DFT results

Y5Te8 (C2/m) / r2SCAN, intrinsic part, bands filled at 300 K / spin Hall conductivity in r2SCAN with the spin along its own flow 87 ħ/e S/cm / spin Hall conductivity in r2SCAN 199 ħ/e S/cm
CrAsS3 (P-1) / r2SCAN+rVV10 / free path beyond which half of the heat is carried at 300 K by the Boltzmann equation in r2SCAN 37.6 nm / share of the heat-carrying phonons' scattering that is by four-phonon collisions at 300 K by the Boltzmann equation in r2SCAN 4.2 %
V3MoO6 (R3), start: HSE06 / spin-polarised G0W0 from HSE06 (with PBEsol+U's spin-orbit coupling added) / band gap by G0W0 from HSE06 with spin-orbit coupling 2.04 eV / splitting of the conduction edge between the spins by G0W0 from HSE06 with spin-orbit coupling 0.00 eV / margin from the conduction edge up to the lowest empty d level by G0W0 from HSE06 with spin-orbit coupling 0.00 eV
(230) MoF6 surface (Pnma) / r2SCAN+rVV10 / surface energy 0.14 J/m²
murdochite-type Ni6MnO8, face: (1 0 0) / a search for surface states (r2SCAN+U) / calculated part of the gap that surface states fill 0.96 eV / calculated reach of filled surface states into the gap 0.32 eV / calculated reach of empty surface states into the gap 0.63 eV
Ta4Al5 (I4/mmm) / r2SCAN meta-GGA / volume 16.3 Å³ per atom
MgZnSi2As4 (I-4), temperature: 600, bands: hse06, carriers: holes, doping: 19 / strained cells' levels (r2SCAN, without spin-orbit coupling) / holes' deformation potential 1.7 eV
La4Ti3O12 (R-3) / HSE06 hybrid DFT / volume 12.2 Å³ per atom [experiment: volume 12.33 Å³/atom (diffraction)]
Y3AsSe2 (Immm) / r2SCAN meta-GGA / volume 24.2 Å³ per atom
LiGdTe2 (R-3m) / r2SCAN meta-GGA (remark: the magnetic order is undecided) / largest atomic moment 7.02 μB / magnetisation 0.69 T / lead of parallel spins over the best other order -1 meV per magnetic atom
MgZn3O4 (Cm) / r2SCAN meta-GGA / share of the positive part of the expansion at 300 K that modes with a negative Grüneisen parameter cancel, by r2SCAN 22 % / mean linear thermal expansion at 300 K in the full quasi-harmonic approximation by r2SCAN 4.5 10⁻⁶/K / thermoelastic relaxation strength at 300 K by r2SCAN 2.69 parts per thousand
Mn2FeAl3 (P4/mmm) / r2SCAN meta-GGA / calculated band gap 0.00 eV